Calculated properties

Q: What does r2SCAN meta-GGA give for hexagonal FeB2 (iron diboride) (P6/mmm) (on the lattice of MoB2)?
A: The calculated E_gap is 0.00 eV.

Q: What does r²SCAN+D4 give for gallium antimonide-I?
A: The calculated E_gap is 0.48 eV.
Experimentally, it has a band gap of 0.7 eV (cubic, 300 K).

Q: What does r²SCAN-L give for orthorhombic LuSF (Cmcm)?
A: The calculated E_gap is 2.65 eV.

Q: What does EV93 give for orthorhombic Mg7ZnO8 (Cmmm)?
A: The calculated E_gap is 3.87 eV.

Q: What does LDA (VWN) give for LaAg2Al3 (P6/mmm)?
A: The calculated E_gap is 0.00 eV.

Q: What does HSE06 hybrid DFT give for hexagonal Sc4AlGaN2 (P-6m2) (on the lattice of Sc4InGaN2)?
A: The calculated E_gap is 0.00 eV.

Q: What does WC give for Cd2In3AlO8 (R-3m)?
A: The calculated E_gap is 1.16 eV.

Q: What does HSE06 hybrid DFT give for monoclinic RbC2N2Br (C2/m) (-1.5% biaxial strain in the (001) plane)?
A: The calculated E_gap is 6.67 eV.

Task: estimate the HSE06 hybrid DFT result for TiNi4Cu (F-43m).
Answer: calculated E_gap 0.00 eV

Q: What does GGA-PBEsol give for trigonal InGa5As3Sb3 (P3m1) (+0.8% biaxial strain in the (0001) plane)?
A: The calculated E_gap is 0.00 eV.

Q: What does HSE12 give for rhombohedral Hf2TiN2 (R-3m)?
A: The calculated E_gap is 0.00 eV.

Task: estimate the r²SCAN+D4 result for trigonal Sb5AsP6 (P31m).
Answer: calculated E_gap 0.00 eV

Q: What does HSE06 hybrid DFT give for monoclinic SnPtS3Se (C2/m)?
A: The calculated E_gap is 1.55 eV.

Q: What does r²SCAN+D3(BJ)-ATM give for Hf2PtS5Se (P3m1) (-1% uniaxial strain along [1-100])?
A: The calculated E_gap is 0.71 eV.

Task: estimate the mBEEF result for trigonal Rh2In2Sn (P-3m1) (+1.5% biaxial strain in the (0001) plane).
Answer: calculated E_gap 0.00 eV

Q: What does HSE06 hybrid DFT give for monoclinic CdTe (cadmium telluride) (C2)?
A: The calculated E_gap is 0.99 eV.
Experiment gives CdTe (F-43m) a band gap of 1.44 eV.

Task: estimate the r²SCAN-L result for trigonal V2Fe (P-3m1) (at 7.5 GPa).
Answer: calculated E_gap 0.00 eV

Task: estimate the rev-vdW-DF2 result for trigonal Li2H6PtO6 (P-3) (-2.25% biaxial strain in the (0001) plane).
Answer: calculated E_gap 2.79 eV

Q: What does HSE06 hybrid DFT give for orthorhombic GeGa2O4 (Ama2) (-1% biaxial strain in the (010) plane)?
A: The calculated E_gap is 4.70 eV.

Q: What does optB88-vdW give for NbPt2S6 (C2/m)?
A: The calculated E_gap is 0.00 eV.

Task: estimate the HISS result for rhombohedral Ba3Mg3AsP2H3 (R3).
Answer: calculated E_gap 2.88 eV

Q: What does HSE06 hybrid DFT give for trigonal VNb3C2P2 (P3m1)?
A: The calculated E_gap is 0.00 eV.

Task: estimate the HSE06 hybrid DFT result for orthorhombic YAu4In (Cmmm).
Answer: calculated E_gap 0.00 eV

Q: What does r2SCAN meta-GGA give for hexagonal Al4SiC4 (P63mc)?
A: The calculated E_gap is 1.47 eV.
In experiments on Al4SiC4 (P63mc), the band gap is 2.5 eV (hexagonal wurtzite-type Al4SiC4, phase modulated spectroscopic ellipsometry).